DFT results

crystal	symmetry	method	net magnetization [μB per atom]	measured
PaGaTlCl₆	P-31c	r²SCAN+rVV10	0.11	-
Co₃Fe	P4/mmm	DFT (r2SCAN)	2.06	-
Tl3CaCu2F9	P-3m1	DFT (r2SCAN)	0.13	-
C₁₄H₂₈MnN₆O₄S₂	P-1	r²SCAN+rVV10	0.09	-
Y5Ir4Pd	P4/mmm	DFT (r2SCAN)	0.02	-
Ir₄Rh₃Fe₂	C2/m	DFT (r2SCAN)	0.00	-
TiCuSb	I4/mmm	DFT (r2SCAN)	0.00	-
Ga₅PtNp	P4/mmm	DFT (r2SCAN)	0.00	-
InAuEu	Pnma	DFT (r2SCAN)	0.00	-
CuTlRbBr₆	P1	r²SCAN+rVV10	0.00	-
Co₂YGeN	Cmcm	DFT (r2SCAN)	0.00	-
RhFeAs	P2₁/m	DFT (r2SCAN)	0.00	-
MoFeBa₂O₆	Immm	r²SCAN+U	0.00	MoFeBa2O6 (Fm-3m): saturation moment per atom = 0.372 μB (polycrystal, 10 K, SQUID magnetometry)
MgCu₂O₄	Imma	DFT (r2SCAN)	0.00	-
Sr3CaBi2	Ibam	r²SCAN+rVV10	0.00	-
Li2MgNpSe4	P2/m	DFT (r2SCAN)	0.00	-
RbSe₂Br₆	C2/c	r²SCAN+rVV10	0.00	-
MoTi₃As₄	P-3m1	DFT (r2SCAN)	0.00	-
TaMoFe	P4/nmm	DFT (r2SCAN)	0.00	-
Li2PbNpBr8	P-1	r²SCAN+U	0.25	-
Ti4Rh3Cu4	Immm	DFT (r2SCAN)	0.00	-
Th₂Se₃	Pnma	r²SCAN+rVV10	0.06	-
Am₄YN₅	I4/m	DFT (r2SCAN)	2.40	-
PuRb₅O₆	C2/m	DFT (r2SCAN)	0.08	-
PdY₆Ge₂	P-62m	DFT (r2SCAN)	0.34	-
Co₃Si	I4/mcm	DFT (r2SCAN)	0.23	-
CuLa₃Ge₃	Imm2	DFT (r2SCAN)	0.00	-
Pt₇MnLa₂P₃	I-4m2	DFT (r2SCAN)	0.00	-
Al₃Pd₂Ce	P6/mmm	DFT (r2SCAN)	0.00	-
α-MnC₂O₄·2H₂O	-	r²SCAN+U+rVV10	0.00	-
MnNiPdAl	I-4m2	DFT (r2SCAN)	1.16	-
Ag3ThI8	R-3m	r²SCAN+rVV10	0.08	-